DFT results

1. Na2InGaF6 [R3, rhombohedral]: HSE06 calculated bandgap energy 4.41 eV
2. MnPdRhSe4 [Cm, monoclinic]: r2SCAN calculated bandgap energy 0.00 eV
3. LaCeBr4 [P2/m]: r²SCAN+rVV10 calculated bandgap energy 0.00 eV
4. Sc5GaS4 [I4/m, tetragonal]: HSE06 calculated bandgap energy 0.00 eV
5. InTiF5 [Immm, orthorhombic]: GW (G₀W₀@r²SCAN) calculated bandgap energy 4.37 eV
6. Ba5Au2 [C2/c, monoclinic]: r2SCAN calculated bandgap energy 0.00 eV
7. BaLaRh4 [F-43m, cubic]: r2SCAN calculated bandgap energy 0.00 eV
8. mottramite (lead copper vanadate hydroxide): HSE06 calculated bandgap energy 3.68 eV
9. garnet-type Ca3In2Si3O12: HSE06 calculated bandgap energy 5.66 eV
10. C10H10Cl4N6Zn [Cmc2_1, orthorhombic]: r²SCAN+rVV10 calculated bandgap energy 3.38 eV
11. KBiMgF6 [P-31c]: r2SCAN calculated bandgap energy 5.02 eV
12. nickel(II) metavanadate [Amm2, orthorhombic]: r²SCAN+U calculated bandgap energy 2.15 eV
13. NH4FeBr3 [P1]: HSE06 calculated bandgap energy 3.83 eV
14. K2PuHfTe4 [P2/m]: r²SCAN+rVV10 calculated bandgap energy 0.00 eV
15. BaY3F11 [P-1, triclinic]: HSE06 calculated bandgap energy 9.49 eV
16. Zr6NiZn2 [P-62m, hexagonal]: r2SCAN calculated bandgap energy 0.00 eV
17. SrCu(CO3)2 [P-1, triclinic]: HSE06 calculated bandgap energy 3.87 eV
18. SeI2 [Fd-3m]: HSE06 calculated bandgap energy 0.47 eV
19. LaGaPoO6 [P-31c, trigonal]: r2SCAN calculated bandgap energy 2.39 eV
20. double perovskite barium calcium tungsten oxide [Fm-3m, cubic]: GW (G₀W₀@r²SCAN) calculated bandgap energy 4.76 eV; vs measured: Ba2CaWO6 (I4/m): optical gap = 3.6 eV (at room temperature, from the onset of optical absorption)
21. C9H16O5 [P21]: HSE06 calculated bandgap energy 7.27 eV
22. CsPuBr5 [P-1, triclinic]: r²SCAN+rVV10 calculated bandgap energy 0.74 eV
23. La2AlCrO6 [C2/m, monoclinic]: HSE06 calculated bandgap energy 4.48 eV
24. Li3Nd2HoS6 [C2/m, monoclinic]: HSE06 (remark: 4f levels left out) calculated bandgap energy 2.71 eV